Computed values

The (100) surface of FeScC$_2$ (space group No. 129) (6.6-Å-thick slab) was studied in SevenNet-0 (machine-learned potential), where its surface energy equals 1.79 J/m2.
Within HISS, Nb$_4$B$_7$C (space group No. 187) (remark: doubtful: the cell and its end members may not have kept one structure) is found to have an energy of mixing from NbB2 and NbC2 in the P63/mmc structure of 4.096 meV/atom.
The (110) surface of Mg$_4$Sr (space group No. 87) (10.2-Å-thick slab) was studied in rev-vdW-DF2, where its computed band gap equals 0.00 eV.
The (010) surface of Cu$_2$Y$_2$O$_5$ (space group No. 12) (5.8-Å-thick slab) was studied in r²SCAN, where its mean distance to the nearest neighbour equals 1.947 Å, its distance between the film's outermost nuclei equals 3.978 Å and its shortest distance between two atoms equals 1.812 Å.
HfGe$_2$ (space group No. 153) was studied in WC, where its density of states within about 0.4 eV of the Fermi level equals 0.369 states/eV per atom.
Within r²SCAN, a neutral O vacancy in K2TaSnO6 (space group Fm-3m) (30-atom cell) is found to have a density of states within about 0.4 eV of the Fermi level of 0.371 states/eV per atom.
Al$_3$Ni$_3$Ru$_2$Si$_2$ (space group No. 38) was studied in r²SCAN, where its mean distance from Si to its 14 nearest neighbours equals 2.655 Å.
Ag4Al3GaTe8 (space group Cm) was studied in PET-OMat-S (machine-learned potential), where its energy of formation equals -0.28 eV/atom.
Within HSE06, a Cl-for-F substitution (Cl$_{\mathrm{F}}$) (5-fold site) in CuRb$_2$F$_5$ (space group No. 123) (substitution level 1/20) is found to have a substitution energy of 2.26 eV.
Pt$_2$Ir (space group No. 164) was studied in r²SCAN, where its density of states within about 0.2 eV of the Fermi level equals 1.428 states/eV per atom and its mean Fermi velocity equals 4.098 10⁵ m/s.
Within r²SCAN, K$_2$HOBr (space group No. 11) is found to have a volume of 22.9 Å³/atom.
Within PET-OMat-S (machine-learned potential), Ga$_2$AgPtSr (space group No. 129) is found to have a bulk modulus of 72 GPa.
The (100) surface of Ru$_2$YbSi$_2$ (space group No. 139) (4.1-Å-thick slab) was studied in BEEF-vdW (remark: doubtful: it includes the strain energy of another functional's geometry), where its surface energy equals 2.00 J/m2.
Within HSE06, a B-for-N substitution (B$_{\mathrm{N}}$) (next to 3 Mo and 3 V) in Mo$_5$V$_3$N$_8$ (space group No. 164) (substitution level 1/16) is found to have a density of states within about 0.4 eV of the Fermi level of 0.348 states/eV per atom.
UO$_2$Br (space group No. 63) was studied in LDA+U+SOC, where its largest spin moment on one atom equals 0.769 μB and its largest orbital moment on one atom, in size equals 1.735 μB.
Within SCAN+rVV10, a Sb-for-As substitution (Sb$_{\mathrm{As}}$) (site 1 of 2) in Sc$_8$GeAs$_5$ (space group No. 82) (substitution level 1/10) is found to have a density of states within about 0.4 eV of the Fermi level of 0.837 states/eV per atom.
Within PBEsol, the (100) surface of YScTe (space group P4/nmm) (10.5 Å film) is found to have a surface energy of 1.01 J/m2.
Within r2SCAN+rVV10, a neutral Co vacancy in Fe3Co (space group Cmmm) (32-atom cell, Co-rich) (remark: doubtful: it includes the strain energy of another functional's geometry) is found to have a defect formation energy of 2.69 eV.
Within MACE-MPA-0 (machine-learned potential), GaIrBaO$_6$ (space group No. 149) is found to have an energy of formation of -1.62 eV/atom.
Neutral Mg on the Sc site (Mg$_{\mathrm{Sc}}$) in Sn$_2$Pd$_4$ScMg (space group No. 166) (simulation box of 32 atoms) was studied in r²SCAN, where its density of states within about 0.4 eV of the Fermi level equals 0.386 states/eV per atom.
A neutral H interstitial in Zr3ZnIn2 (space group P4/mmm) (24-atom cell) was studied in r²SCAN, where its largest shift of a host atom equals 0.117 Å.
Within PET-MAD-S 1.6 (machine-learned potential), RuBiPb (space group Fdd2) (remark: doubtful: the cell and its end members may not have kept one structure) is found to have an energy of mixing from RuBi2 and RuPb2 in the Pnnm structure of 38.43 meV/atom.
Within MS-B86bl, a Hf-for-Ti substitution (Hf$_{\mathrm{Ti}}$) (site 1 of 2) in Ti$_2$WNbO$_8$ (space group No. 47) (substitution level 1/6) is found to have a density of states within about 0.4 eV of the Fermi level of 0.508 states/eV per atom.
Within PBEsol, Au substituting for Pd in L12 FePd3 (space group Pm-3m) (1 in 24) is found to have a density of states within about 0.4 eV of the Fermi level of 1.051 states/eV per atom, a spin polarisation near the Fermi level of -53.41 % and a largest spin moment on one atom of 3.303 μB.
Within r2SCAN+D3(BJ), a Zn-for-Si substitution (Zn$_{\mathrm{Si}}$) in SiS$_2$ (space group No. 14) (substitution level 1/12) is found to have a lattice constant a of 6.197 Å, a lattice constant b of 7.720 Å, a lattice constant c of 5.877 Å, a mean distance from the doped site to its 4 nearest neighbours of 2.297 Å and a change in volume per atom of -0.302 %.
Within LDA, B$_2$AsP (space group No. 115) is found to have a computed widest gap near the Fermi level of 0.941 eV and a computed gap between filled and empty levels of 0.941 eV.
Within SOGGA, a P-for-O substitution (P$_{\mathrm{O}}$) in O1-NiO$_2$ (space group No. 164) (substitution level 1/18) (remark: doubtful) is found to have a net spin moment of the cell of 0.246 μB and a largest spin moment on one atom of 0.045 μB.
Experiment gives bulk UO3 (P21) a band gap of 2.17 eV (experimental value quoted from Idriss). Within N12-SX, the (10$\bar{1}$0) surface of α-UO$_3$ (space group No. 164) (9.8-Å-thick slab) is found to have a computed smallest direct gap of 3.608 eV.
Within HSE06, a Pd-for-Ni substitution (Pd$_{\mathrm{Ni}}$) (4-fold site) in Ni$_3$RhCa$_2$Sb$_4$ (space group No. 21) (substitution level 1/9) is found to have a density of states within about 0.4 eV of the Fermi level of 0.416 states/eV per atom.
A Ge-for-O substitution (Ge$_{\mathrm{O}}$) (5-fold site) in orthorhombic AlYO$_3$ (substitution level 1/24) was studied in HSE12s, where its computed widest gap near the Fermi level equals 2.594 eV and its computed gap between filled and empty levels equals 2.298 eV.
Within PBEsol, the (10$\bar{1}$0) surface of InZnCa (space group No. 189) (18.8-Å-thick slab) is found to have a work function of 3.06 eV.
A neutral Al-on-Mn antisite in MnAu2Al (space group P63/mmc) (32-atom cell, from the pure elements) was studied in r²SCAN, where its defect formation energy equals 0.20 eV.